Computed values

Task: estimate the DFT-PBEsol result for the Hf-Ir-Al compound Hf₂IrAl₃ [R-3m].
Answer: volume 16 Å³ per atom

Q: What does DFT (r2SCAN) give for FeGa2Al6 [P-62m]?
A: The volume is 15 Å³ per atom.

Task: estimate the PET-OMat-S (machine-learned potential) result for CdHgZn2Te4 [Cm].
Answer: volume 33 Å³ per atom

Task: estimate the DFT (LDA) result for ordered Mg₀.₂₅Zn₀.₇₅S₀.₇₅Se₀.₂₅ [Amm2] (-1% biaxial strain parallel to (001)).
Answer: volume 20 Å³ per atom

Task: estimate the hybrid DFT (HSE06) result for In₄LiI₅ (indium lithium iodide) [R-3m].
Answer: volume 40 Å³ per atom

Task: estimate the MACE-MPA-0+D3(BJ) (machine-learned potential) result for Ba2GaTaO6 [Fm-3m].
Answer: volume 13 Å³ per atom

Task: estimate the mBEEF result for Ba2GaAl [R3m] (+3% biaxial strain in the (0001) plane).
Answer: volume 43 Å³ per atom

Task: estimate the hybrid DFT (HSE06) result for NaMoTl₂F₆ (sodium molybdenum thallium fluoride) [Fm-3m].
Answer: volume 17 Å³ per atom
Experiment gives NaMoTl2F6 (Fm-3m) a volume of 16.17 Å³/atom (diffraction).

Task: estimate the hybrid DFT (HSE06) result for CdCo₂P₂ (cadmium cobalt phosphide) [I4/mmm] (+0.75% biaxial strain parallel to (100)).
Answer: volume 13 Å³ per atom

Q: What does PET-OMat-S (machine-learned potential) give for Ba₃STe₂ [I4/mmm]?
A: The volume is 41 Å³ per atom.

Task: estimate the DFT (r2SCAN) result for Ti4Mo [I4/m].
Answer: volume 17 Å³ per atom

Q: What does DFT (r2SCAN) give for SbNO [I2₁2₁2₁]?
A: The volume is 20 Å³ per atom.